DFT results

Compound & Space group & System & Method & Remark & Result & experimental value \\
\hline
WC-type hafnium(III) nitride & - & - & PBE & - & cell volume per atom 12.1 Å³/atom & HfN (Fm-3m): volume = 11.53 Å³/atom (diffraction) \\
Ga2NP & P3m1 & - & PBE & - & heat of formation -0.18 eV/atom & - \\
SnGe & F-43m & - & GFN1-xTB (tight binding) & - & cell volume per atom 28.3 Å³/atom & - \\
Bh CoPt & P-6m2 & - & LDA & - & magnetization M 1.09 μ_B/atom & CoPt (L1_0, P4/mmm): saturation moment per atom = 0.95 μB (sample only partially ordered, neutron diffraction) \\
Li2Be2AsSb & P-6m2 & - & PBEsol & without LO-TO splitting & highest phonon wavenumber at q = 0 (without LO–TO splitting) 643 cm-1 & - \\
InGa4AlP6 & P3m1 & - & r2SCAN & - & calculated minimum direct band gap 1.389 eV & - \\
LiSr3NbO6 & R-3c & - & revPBE & - & calculated bandgap 3.41 eV & - \\
HfTi3Si4 & P21/m & (001) plane strained biaxially by -1.5% & r2SCAN+rVV10 & - & average DOS within approximately ±0.4 eV of the Fermi level 0.342 states/eV per atom & - \\
Mo2AlNi & Pmm2 & under 8 GPa pressure & EAM (force field) & - & cell volume per atom 14.6 Å³/atom & - \\
alpha-quartz silicon(IV) oxide & P3221 & - & PBE & doubtful: it includes the strain energy of another functional's geometry & heat of formation -2.73 eV/atom & formation enthalpy = -910.94 kJ/mol (alpha, 298 K) \\
PbCdTe2 & P3m1 & under 2 GPa pressure & PBE & - & electron effective mass m* 0.30 m_0 & - \\
Pb2TiTaO6 & P4/mmm & - & rSCAN & doubtful: it includes the strain energy of another functional's geometry & heat of formation -2.49 eV/atom & - \\
ferroelectric LiNbO3 & R3c & - & LDA & - & cell volume per atom 10.2 Å³/atom & volume = 10.62 Å³/atom (293 K, diffraction) \\
Ga3AlN4 & Pm & (001) plane strained biaxially by -3% & PBE+D3 & - & harmonic mean of the directional hole effective masses 0.568 m_0; strain energy 24.56 meV atom⁻¹; average in-plane stress (tensile positive) -11.88 GPa & - \\
LiCo7O8 & R-3m & - & PBE & - & cell parameter a 5.862 Å; ρ 6.176 g cm⁻³; average nearest-neighbour interatomic distance 2.092 Å & - \\
InGaAlAs3 & Imm2 & - & PBEsol & - & cell volume per atom 24.5 Å³/atom & - \\
MgGeO2 & P3m1 & - & CHGNet 0.3.0 (machine-learned potential) & - & cell volume per atom 14.9 Å³/atom & - \\
ZrTaN2 & P-6m2 & in the ZrMoN2 lattice & revPBE & - & average DOS within approximately ±0.2 eV of the Fermi level 0.449 states/eV per atom; ⟨v_F⟩ 6.213 10⁵ m/s & - \\
AgInSn & F-43m & - & PBE & - & lowest ω_opt(Γ) (< 0 if imaginary) 63.48 cm-1 & - \\
Cs3AlO3 & P21/c & +4.5% shear strain between [100] and [010] & HSE06@PBE & - & calculated bandgap 4.12 eV & - \\
ScSbSeTe2 & - & ultrathin sheet, in the AsSbSeTe2 lattice & PBE & - & E_vac − E_VBM 5.23 eV & - \\
WMoS4 & P-6m2 & under 1 GPa pressure & PBE+D3(BJ) & without LO-TO splitting & highest phonon wavenumber at q = 0 (without LO–TO splitting) 470 cm-1 & - \\
Ru9Pt & P-6m2 & (10-10) plane strained biaxially by -1% & PBEsol & - & average DOS within approximately ±0.2 eV of the Fermi level 0.837 states/eV per atom; strain energy 5.883 meV atom⁻¹; average in-plane stress (tensile positive) -7.098 GPa & - \\
Sn4SSe2Te & Pmm2 & - & WC & - & cell volume per atom 27.6 Å³/atom & - \\
Mg2SnGeO6 & R3 & - & revPBE+D3(BJ) & - & electron effective mass m* 0.30 m_0 & - \\
C49-titanium disilicide & - & - & PBE & - & cell volume per atom 14.3 Å³/atom & TiSi2 (Fddd): volume = 14.14 Å³/atom (diffraction) \\
K2HgTiTe4 & I-42m & -4.5% biaxial strain in the (001) plane & PBE & - & cell parameter a 8.459 Å; c-axis length 7.249 Å; ρ 5.359 g cm⁻³; average nearest-neighbour interatomic distance 2.905 Å; shortest K–X distance (X in the first shell) 3.520 Å; distance from potassium to the furthest atom in its first coordination sphere 3.703 Å & - \\
Zn2AgBiO4 & Pmc21 & (001) plane strained biaxially by +3% & PBEsol & - & average DOS within approximately ±0.4 eV of the Fermi level 0.324 states/eV per atom; strain energy 12.02 meV atom⁻¹; average in-plane stress (tensile positive) 4.710 GPa & - \\
Mg2Zn3O5 & R3m & (0001) plane strained biaxially by -0.8% & rigid-ion Morse (force field) & - & cell volume per atom 11.7 Å³/atom & - \\
Sb2B3N5 & R3m & - & PBEsol & - & cell volume per atom 9.4 Å³/atom & - \\
tetragonal barium dioxide & - & - & PBEsol & - & cell volume per atom 16.3 Å³/atom & volume = 16.52 Å³/atom (diffraction) \\
AgAlC2O6 & R-3 & - & MACE-MPA-0 (machine-learned potential) & without LO-TO splitting & highest phonon wavenumber at q = 0 (without LO–TO splitting) 1377 cm-1 & - \\